{"compound": "β-strontium carbodiimide", "system": "on the r2SCAN structure", "method": "G₀W₀@r2SCAN", "theoretical minimum direct energy gap [eV]": 6.48}
{"compound": "tetragonal Tl6SI4", "space_group": "P4/mnc", "method": "PBE0", "theoretical minimum direct energy gap [eV]": 2.97, "expt.": "band gap = 2.04 eV (direct)"}
{"compound": "beta-manganous sulfide", "method": "r2SCANh", "theoretical minimum direct energy gap [eV]": 3.24}
{"compound": "Ag3VO4", "space_group": "C2/c", "system": "on the r2SCAN structure", "method": "CAM-B3LYP", "theoretical minimum direct energy gap [eV]": 5.50}
{"compound": "rock salt lithium chloride", "space_group": "Fm-3m", "system": "on the r2SCAN structure", "method": "PBE0", "theoretical minimum direct energy gap [eV]": 8.50, "expt.": "band gap = 9.5 eV (approximate, exciton absorption not clearly separated, optical absorption)"}
{"compound": "monoclinic V2Ba2Te2O11", "space_group": "P21/m", "method": "DFT-HSE06", "theoretical minimum direct energy gap [eV]": 4.71}
{"compound": "Ba3MgSb2O9", "space_group": "P63/mmc", "method": "PBE0", "theoretical minimum direct energy gap [eV]": 5.68}
{"compound": "tetragonal ZnNa2Ge2Se6", "space_group": "I4/mcm", "method": "DFT (LDA)", "theoretical minimum direct energy gap [eV]": 1.17}
{"compound": "tetragonal Nd10OSe14", "space_group": "I41/acd", "system": "on the r2SCAN+rVV10 structure", "method": "LAK", "remark": "4f levels left out", "theoretical minimum direct energy gap [eV]": 1.94}
{"compound": "tetragonal TlSe", "space_group": "I4/mcm", "method": "r2SCAN+rVV10", "theoretical minimum direct energy gap [eV]": 0.81, "expt.": "smallest direct gap = 1.05 eV (along c, polarised optical measurement)"}
{"compound": "rhombohedral arsenous iodide", "space_group": "R-3", "system": "on the r2SCAN+rVV10 structure", "method": "G₀W₀@PBE", "theoretical minimum direct energy gap [eV]": 3.02}
{"compound": "ilmenite NaBiO3", "space_group": "R-3", "method": "BLYP", "theoretical minimum direct energy gap [eV]": 1.05}